crystal; space group; theory; remark; cell volume per atom [A^3/atom]; measured
HfMo; Fd-3m; PET-OMAD-S (machine-learned potential); -; 17.6; -
ZnTe; -; PET-MAD-S 1.6+D3(BJ) (machine-learned potential); -; 28.0; volume = 28.08 Å³/atom (diffraction)
rhombohedral NaScCuAgCl6; R3, No. 146; BEEF-vdW; -; 24.7; -
orthorhombic Au2GeSe2Te; Imm2, No. 44; PET-OMAD-S (machine-learned potential); -; 26.4; -
rhombohedral Zn4N2BrI; R-3m, No. 166; BEEF-vdW; -; 16.6; -
cubic HfWCu4; F-43m, No. 216; DFT-LDA; doubtful; 13.0; -
Mg2LiAlSe4; Cm; DFT (PBEsol); -; 24.5; -
trigonal Ca2SeH2; P-3m1, No. 164; HSE06 hybrid DFT; -; 18.7; -